At the PBEsol level, Sc$_{3}$AlO [P6$_{3}$/mmc] shows an energy of formation of -1.48 eV per atom.

According to LDA, Ce2O2Te [P-3m1] has a net moment of 0.38 μB per atom.

At the HSE06 level, ScRhPdCd [F$\bar{4}$3m] (remark: without LO-TO splitting) shows a top optical phonon of 210 cm⁻¹.

According to PBEsol, PtSTe [F$\bar{4}$3m] has a calculated smallest direct gap of 0.772 eV.

According to PBEsol, ordered AlP$_{0.5}$As$_{0.25}$Sb$_{0.25}$ [R3m] (-1.5% biaxial strain parallel to (0001)) has a lowest optical phonon at the zone centre (negative if imaginary) of 47.10 cm⁻¹, a mean lattice thermal conductivity at 300 K of 19.74 W/(m K), a lattice thermal conductivity across the c axis at 300 K of 24.95 W/(m K) and a mean lattice thermal conductivity at 300 K with a single isotope of each element of 19.88 W/(m K).

At the PBEsol level, MgAl5 [P1] shows an electron-phonon coupling constant λ of 0.511 and an electrons' mean free path at 300 K of 13.34 nm.

According to GLLB-SC, ordered Mg$_{0.4}$Cd$_{0.6}$S$_{0.2}$Se$_{0.8}$ [Imm2] has a calculated band gap of 2.66 eV.

According to WC, ordered Al$_{0.5}$Ga$_{0.5}$As$_{0.5}$Sb$_{0.5}$ [Cc] (remark: doubtful: it includes the strain energy of another functional's geometry) has an energy of mixing from Al2AsSb and Ga2AsSb in the I-42d structure of 3.333 meV/atom.

According to PET-OMat-S (machine-learned potential), Ta$_{2}$Fe$_{2}$MoNi [C2/m] has a bulk modulus of 200 GPa.

According to r2SCAN, BeZnTe$_{2}$ [Cm] has an energy of formation of -0.50 eV per atom.

At the PBEsol level, MnCoP$_{4}$ [P2/m] shows a net moment of 0.11 μB per atom.

According to vdW-DF-cx, NaAlSiO4 [I-4] has a volume of 13.4 Å³ per atom. Experimentally, NaAlSiO4 (P32) has a volume of 13.44 Å³/atom (300 K, diffraction).